Calculated properties

compound, symmetry, case, measured, theory, remark, result
Ni4TeS3, Pm, -0.75% uniaxial strain along [100], -, HSE06, -, density of states within about 0.2 eV of the Fermi level 0.493 states/eV per atom
Ta2WSiC4, No. 156, "+1.6% biaxial strain parallel to (0001), zero out-of-plane strain", -, r²SCAN, -, lowest optical phonon at the zone centre (negative if imaginary) 61.16 cm⁻¹
Cd3ZnSeTe3, No. 160, -2.25% (10-10) biaxial strain, -, GGA-PBEsol, -, volume 30.3 Å³ per atom
BaLaN4, No. 5, -, -, r²SCAN+SOC, -, energy of formation -0.83 eV per atom
BaCu2O2, No. 141, -, -, DD-RSH-CAM, -, theoretical smallest direct gap 3.509 eV
Ni3InSi2, No. 191, -, -, GGA-PBEsol, -, density of states within about 0.2 eV of the Fermi level 0.301 states/eV per atom; shear modulus (Hill average) 81.79 GPa; Young's modulus (Hill average) 210.4 GPa; elastic constant C11 281.4 GPa; elastic constant C12 120.4 GPa; elastic constant C13 86.31 GPa
HfNbCN, No. 123, -, -, LDA, -, theoretical band gap 0.00 eV
gallium(II) oxide, No. 44, -, -, B3LYP, -, theoretical band gap 3.09 eV
SnGeS4, P-42c, -, -, PBEsol0, -, theoretical smallest direct gap 2.887 eV
CuO, P42/mmc, -2.4% uniaxial strain along [100], "unstrained CuO (monoclinic tenorite, C2/c): highest zone-centre phonon 633.5 cm⁻¹ (powder, in situ Raman)", LDA, without LO-TO splitting, top optical phonon 552 cm⁻¹
MgHgZn2Te4, No. 121, -, -, AM05, -, volume 32.2 Å³ per atom
TaVSi2As2, No. 99, -, -, PET-OMAD-S (machine-learned potential), -, elastic constant C44 109.2 GPa; Poisson's ratio (Hill average) 0.223; longitudinal speed of sound in a polycrystal 6.058 km/s; transverse speed of sound in a polycrystal 3.617 km/s; elastic Debye temperature 483.6 K
delta′-niobium mononitride, No. 194, "+1% biaxial strain parallel to (11-20), zero out-of-plane strain", -, SCAN, -, "density of states within about 0.2 eV of the Fermi level 0.190 states/eV per atom; mean Fermi velocity 4.310 10⁵ m/s; energy relative to the unstrained cell 4.739 meV/atom; mean in-plane stress, positive in tension 7.700 GPa"
TiSnS2Te2, No. 156, in the unit cell of ZrSnS2Te2, -, HSE06+D3(BJ), -, density of states within about 0.2 eV of the Fermi level 0.082 states/eV per atom
Zn2PbO4, No. 227, in the unit cell of Ni2PbO4, -, SevenNet-0 (machine-learned potential), without LO-TO splitting, top optical phonon 582 cm⁻¹
Ca2ZnAl3, No. 166, -, -, GGA-PBEsol, -, "resistivity times mean free path, ρλ (along c) 11.77 10⁻¹⁶ Ω m²"